DFT results

WZnSi2 (I-4m2, tetragonal) by SevenNet-0 (machine-learned potential) (remark: doubtful: the cell is unstable against strain in DFT) -> elastic constant C11 199.9 GPa, elastic constant C12 248.4 GPa, elastic constant C13 164.3 GPa, elastic constant C33 218.5 GPa, elastic constant C44 35.81 GPa
Cs2H2Te (C2/c, monoclinic), biaxially strained by +1% in the (010) plane by DFT-LDA -> volume 31.7 Å³/atom
VCrIr6 (P4/mmm, tetragonal) by r2SCAN meta-GGA -> density of states within about 0.2 eV of the Fermi level 0.665 states/eV per atom, spin polarisation near the Fermi level 37.57 %, largest spin moment on one atom 2.422 μB, orbital moment of the most magnetic element 0.032 μB
Mg2AlVO6 (R3, rhombohedral) by DFT (PBEsol) -> elastic constant C13 85.81 GPa, elastic constant C33 284.2 GPa, elastic constant C44 76.08 GPa, Poisson's ratio (Hill average) 0.279, longitudinal speed of sound in a polycrystal 8.710 km/s, transverse speed of sound in a polycrystal 4.822 km/s
PrVO3 (Pm-3m, cubic) by v2-sregTM -> density of states within about 0.2 eV of the Fermi level 1.561 states/eV per atom, spin polarisation near the Fermi level 93.40 %, largest spin moment on one atom 2.174 μB [lab value: PrVO3 (P21/c): ordered moment 1.62 μB (single crystal, for Pr, 10 K, single-crystal neutron diffraction)]
Pb2Hg3Te5 (I-4m2, tetragonal) by r2SCAN meta-GGA -> volume 40.4 Å³/atom
NO2 (P-1, triclinic) by AK13 (remark: doubtful) -> electron effective mass 6.27 m_e
LaZrNO2 (Pmma, orthorhombic) by DFT (PBEsol) -> volume 14.2 Å³/atom
LaBiGeN2O2 (P3m1, trigonal) by DFT (PBEsol) -> volume 17.5 Å³/atom
Co2VGeSi2 (P4/mmm) by PBEsol+SOC -> magnetic moment 0.07 μB/atom
Zr2In (Cmcm, orthorhombic) by MACE-MPA-0 (machine-learned potential) -> formation energy -0.22 eV/atom
Zn7Se6Te (R3m) by mBEEF -> hole mass (harmonic mean over directions) 0.337 m_e
Ni2CoGaO6 (R3) by DFT (PBEsol) -> volume 8.9 Å³/atom
CuAlOSe (P4/nmm) by r2SCAN+rVV10 -> volume 13.4 Å³/atom
WMoRuCo5 (C2, monoclinic), -1.6% [010] uniaxial strain by HSE06 hybrid DFT -> computed band gap 0.00 eV
TiCo3Al2 (P4/mmm, tetragonal) by DFT-LDA -> density of states within about 0.2 eV of the Fermi level 0.647 states/eV per atom, spin polarisation near the Fermi level 5.52 %, largest spin moment on one atom 0.205 μB
Ta6MoW4Fe (Imm2, orthorhombic) by SevenNet-l3i5 (machine-learned potential) -> volume 16.7 Å³/atom
LaLiCdAs2 (P3m1, trigonal), (0001) plane strained biaxially by +1.5%, remaining dimensions unchanged by mTASK -> electron effective mass 0.29 m_e
YZnPS (R-3m, rhombohedral) by HSE06+D3 -> lattice constant a 4.015 Å, lattice constant c 37.67 Å, density 4.116 g/cm³, mean distance to the nearest neighbour 2.516 Å
CaMnAs2 (I4/mmm), at 1.5 GPa by r2SCAN meta-GGA -> magnetic moment 0.00 μB/atom
NaMgSb (P4/nmm, tetragonal), -1% [110] uniaxial strain by DFT (PBEsol) -> lowest optical phonon at the zone centre (negative if imaginary) 73.01 cm⁻¹
Nb2AuC (P63/mmc, hexagonal), biaxially strained by +3% in the (11-20) plane by r2SCAN meta-GGA -> lattice constant a 3.214 Å, lattice constant c 14.24 Å, density 10.60 g/cm³, mean distance to the nearest neighbour 2.376 Å, shortest distance from Nb to its first shell of neighbours 2.175 Å, longest distance from Nb to its first shell of neighbours 2.224 Å [lab value: unstrained Nb2AuC (P63/mmc): a = 3.175, c = 14.062 Å (powder, X-ray diffraction)]
Cu5Co3PtNi (P4mm) by EAM (force field) -> bulk modulus 152 GPa
Au6GeSO8 (I41/amd) by r2SCAN meta-GGA -> density 10.44 g/cm³, mean distance to the nearest neighbour 1.889 Å, lattice constant a 6.989 Å, lattice constant c 18.42 Å, mean distance from the Au site to its first shell of neighbours 2.409 Å